First-principles data

formula & symmetry & case & measured & theory & remark & result \\
\hline
Ti4Fe2IrRh & P4/mmm & - & - & DFT (PBEsol) & - & formation energy from the elements -0.63 eV per atom \\
PtLi5 & C2/m & - & - & SevenNet-0 (machine-learned potential) & - & formation energy from the elements -0.29 eV per atom \\
WTiMo2S8 & Imm2 & - & - & DFT-LDA & - & average DOS within approximately ±0.4 eV of the Fermi level 0.296 states/eV per atom \\
monoclinic Sc$_5$GaN$_6$ & No. 12 & (001) biaxial strain, ε = +3% & - & HSE06 hybrid DFT & - & lattice constant a 5.628 Å; cell length b 9.741 Å; c 5.420 Å; D$_{calc}$ 4.511 g cm⁻³; mean nearest-neighbour (NN) spacing 2.251 Å; shortest center-to-vertex distance in the Sc coordination polyhedron 2.244 Å \\
Ta2Cr3C2N3 & P3m1 & - & - & r2SCAN meta-GGA & - & lattice constant a 2.824 Å; c 13.57 Å; D$_{calc}$ 10.34 g cm⁻³; mean nearest-neighbour (NN) spacing 2.083 Å; shortest center-to-vertex distance in the Ta coordination polyhedron 2.207 Å; d$_{max}$ from Ta to its first coordination shell 2.243 Å \\
B20 CrGe & - & at 3 gigapascals & - & r2SCAN meta-GGA & - & average DOS within approximately ±0.2 eV of the Fermi level 0.581 states/eV per atom; spin polarization P close to the Fermi level -20.91 %; max. atomic spin moment m$_s$ 2.022 μ_B \\
1T-MoS2 & P-3m1 & - & - & rSCAN & - & average DOS within approximately ±0.2 eV of the Fermi level 0.404 states/eV per atom; avg. Fermi velocity v$_F$ 3.944 10⁵ m/s \\
orthorhombic CoPdPt & No. 44 & - & - & EAM (force field) & without LO-TO splitting & ω$_{max}$(Γ) 225 cm⁻¹ \\
tetragonal NaCu$_2$AsSe$_4$ & No. 111 & - & - & HSE06 hybrid DFT & - & average DOS within approximately ±0.2 eV of the Fermi level 0.211 states/eV per atom \\
hexagonal RhGa$_2$Al$_6$ & No. 189 & - & - & r2SCAN+rVV10 & - & volume 16.1 Å^3/atom \\
cubic NaHg & No. 221 & - & - & DFT-LDA & doubtful: it includes the strain energy of another functional's geometry & relative energy E$_{rel}$ (reference: Cmcm structure) 17.14 meV/atom \\
trigonal GaB$_2$NP$_2$ & No. 156 & - & - & SevenNet-0 (machine-learned potential) & - & frequency of the lowest Γ-point optical mode (negative values denote imaginary frequencies) 95.90 cm⁻¹ \\
trigonal CuAg$_2$In$_2$ & No. 164 & - & - & r2SCAN meta-GGA & - & D$_{calc}$ 8.583 g cm⁻³; mean nearest-neighbour (NN) spacing 2.742 Å; lattice constant a 4.482 Å; c 5.660 Å; Ag-site bond length averaged over the 11 nearest neighbours 2.859 Å \\
orthorhombic Sc$_3$FeO$_6$ & No. 36 & AFM, alternating (001) planes & - & HSE06 hybrid DFT & - & magnetic moment per atom 0.00 μB/atom \\
orthorhombic MgReS$_4$ & No. 65 & - & - & PET-OMat-S (machine-learned potential) & without LO-TO splitting & ω$_{max}$(Γ) 405 cm⁻¹ \\
tetragonal RbLiHgSe$_2$ & No. 119 & - & - & DFT (PBEsol) & doubtful & volume 26.2 Å^3/atom \\
tetragonal NaLiRaSnSe$_4$ & No. 82 & - & - & DFT (PBEsol) & - & median optical transition energy E$_{med}$ 4.962 eV \\
tetragonal MgHfTiAg & No. 99 & - & - & optB88-vdW & - & computed energy gap 0.00 eV \\
C18H4Cl4As4S4 & P-1 & - & - & r2SCAN+D4 & doubtful & hole effective mass m$_h$* harmonically averaged over directions 2.527 m₀ \\
cubic La$_3$Tl & No. 221 & - & volume 33.75 Å³/atom (diffraction) & PET-OMat-S (machine-learned potential) & - & volume 32.8 Å^3/atom \\
hexagonal La$_3$IrNi$_2$Pb$_3$ & No. 189 & (0001) biaxial strain, ε = -0.75% & - & r2SCAN meta-GGA & - & (0001) out-of-plane strain 0.733 % \\
rhombohedral Te$_3$As$_4$ & No. 166 & ε$_{biax}$ = +2.4% in the (0001) plane, all other strains zero & - & SCAN+rVV10 & - & average DOS within approximately ±0.2 eV of the Fermi level 0.085 states/eV per atom; ΔE vs. the undeformed cell 12.04 meV/atom; average in-plane stress (tensile positive) 3.152 GPa \\
orthorhombic Nb$_2$Ru$_5$Al & No. 47 & - & - & DFT (PBEsol) & - & volume 14.4 Å^3/atom \\
monoclinic ordered Cu$_2$ZnSi$_{0.5}$Ge$_{0.5}$S$_4$ & No. 5 & uniaxial [010] strain of +3% & - & BEEF-vdW & - & average electron effective mass 0.22 m₀ \\
tetragonal Co$_2$AgCu & No. 99 & - & - & PET-OMat-S (machine-learned potential) & without LO-TO splitting & ω$_{max}$(Γ) 254 cm⁻¹ \\
tetragonal V$_2$PdAu & No. 123 & - & - & HSEsol & - & volume 14.0 Å^3/atom \\
trigonal CsFeO$_6$I & No. 149 & at 5 gigapascals & - & mBJ & - & max. atomic spin moment m$_s$ 1.652 μ_B; median optical transition energy E$_{med}$ 7.045 eV \\
tetragonal SnPtS$_4$ & No. 115 & - & - & HSE06 hybrid DFT & - & computed energy gap 2.22 eV \\
monoclinic ordered Ca$_2$Mg$_{0.5}$Cd$_{0.5}$PAs & No. 8 & (001) biaxial strain, ε = +0.5% & - & r2SCANh & - & computed energy gap 2.16 eV \\
tetragonal CuMn$_2$InTe$_4$ & No. 121 & - & - & HSE06 hybrid DFT & - & computed energy gap 1.87 eV \\
Ca2ZrTiN4 & P4mm & - & - & DFT (PBEsol) & - & hole effective mass m$_h$* harmonically averaged over directions 0.481 m₀ \\
VGaO3 & R3c & on the lattice of AlGaO3 & - & r2SCAN meta-GGA & - & magnetic moment per atom 0.40 μB/atom \\